DFT results

Within DFT-r2SCAN, H3 Sc1 [Pm-3n] is found to have a formation enthalpy of -0.50 eV/atom. Within DFT-r2SCAN, Ge1 Na2 Se2 [P2_1/m] is found to have a formation enthalpy of -0.91 eV/atom. Cu2HgZrSe4 [I-42m] was studied in DFT-r2SCAN, where its formation enthalpy equals -0.62 eV/atom. B33 HfNi [Cmcm] was studied in DFT-r2SCAN, where its formation enthalpy equals -0.50 eV/atom. As measured, it has a formation enthalpy of -96.6 kJ/mol (298 K, direct synthesis calorimetry). Rb3 Sb1 Te4 [I-43m] was studied in r2SCAN+rVV10, where its formation enthalpy equals -0.81 eV/atom. Within DFT-HSE06, O4 Se1 Si1 Y2 [Pbcm] is found to have a formation enthalpy of -3.17 eV/atom. Within DFT-r2SCAN, C3 N1 [P6/mmm] is found to have a formation enthalpy of 0.24 eV/atom. Ca2 Si1 [P-3m1] was studied in HSE06+D3, where its formation enthalpy equals -0.22 eV/atom. In experiments on Ca2 Si1 (Pnma), the formation enthalpy is -168 kJ/mol (powder, 298 K, Knudsen effusion mass spectrometry and microbalance). Within DFT-r2SCAN, F2 Mg1 [I4_1/amd] is found to have a formation enthalpy of -3.79 eV/atom. When F2 Mg1 (P42/mnm) is measured, the formation enthalpy is -263.5 kcal/mol (single crystal, 298 K). Within DFT-HSE06, WO3 [Cc] is found to have a formation enthalpy of -2.10 eV/atom. Experimentally, WO3 (P21/c) has a formation enthalpy of -842.9 kJ/mol, or -2.184 eV/atom. CdSeO4 [Pmn21] was studied in r2SCAN+rVV10, where its formation enthalpy equals -1.03 eV/atom. In experiments on CdSeO4 (phase not stated), the formation enthalpy is -151.3 kcal/mol, or -1.094 eV/atom (298 K). Ra2 Se4 Zr1 [I4/mmm] was studied in r2SCAN+rVV10, where its formation enthalpy equals -2.02 eV/atom. Within DFT-r2SCAN, Al1 Nb2 Pt1 [Fm-3m] is found to have a formation enthalpy of -0.18 eV/atom. Within DFT-r2SCAN, H4 Pd5 Sc1 [Cmmm] is found to have a formation enthalpy of -0.39 eV/atom. Within DFT-r2SCAN, Hg1 Ru1 Zn2 [Fm-3m] is found to have a formation enthalpy of 0.17 eV/atom. Au1 H1 Sr1 [P-6m2] was studied in DFT-r2SCAN, where its formation enthalpy equals -0.49 eV/atom. Cd2 Cl2 S1 [P-3m1] was studied in r2SCAN+D4, where its formation enthalpy equals -1.15 eV/atom. Within r2SCAN+rVV10, TlSbF6 [R-3] is found to have a formation enthalpy of -2.50 eV/atom. Within DFT-r2SCAN, Li2MgPt [F-43m] is found to have a formation enthalpy of -0.54 eV/atom. Within r2SCAN+rVV10, Ag2 Hg1 Y1 [Pmmn] is found to have a formation enthalpy of -0.33 eV/atom. Within r2SCAN+rVV10, As5 Na2 S9 Tl1 [P1] is found to have a formation enthalpy of -0.43 eV/atom. Within vdW-DF3-opt2, 6H-PbI2 [P3m1] is found to have a formation enthalpy of -0.62 eV/atom. In the lab, PbI2 (CdI2 type, P-3m1) shows a formation enthalpy of -41.85 kcal/mol (298 K). Within DFT-r2SCAN, Al5 La2 Sc4 [I4/mmm] is found to have a formation enthalpy of -0.40 eV/atom. Al4 Ca2 Se7 Te1 [Pm] was studied in DFT-r2SCAN, where its formation enthalpy equals -1.33 eV/atom. RbAu [Cmcm] was studied in DFT-r2SCAN, where its formation enthalpy equals -0.33 eV/atom. Within DFT-r2SCAN, Ag1 Al1 Hg2 S4 [I-42m] is found to have a formation enthalpy of -0.55 eV/atom. Within r2SCAN+rVV10, As1 Br1 Ra2 [R-3m] is found to have a formation enthalpy of -1.76 eV/atom. Au1 Cl6 Y1 [C2] was studied in r2SCAN+D4, where its formation enthalpy equals -1.50 eV/atom. Within DFT-r2SCAN, Ge1 Mg2 Ru1 [P6_3/mmc] is found to have a formation enthalpy of -0.26 eV/atom. F18 La5 Lu1 [P1] was studied in DFT-PBEsol, where its formation enthalpy equals -4.13 eV/atom. Within DFT-PBE, Au1 Ge1 Sc2 [Fm-3m] is found to have a formation enthalpy of -0.73 eV/atom. Within DFT-r2SCAN, YAg2 [I4/mmm] is found to have a formation enthalpy of -0.32 eV/atom. In the lab, it shows a formation enthalpy of -79.8 kJ/mol (high-temperature direct synthesis calorimetry).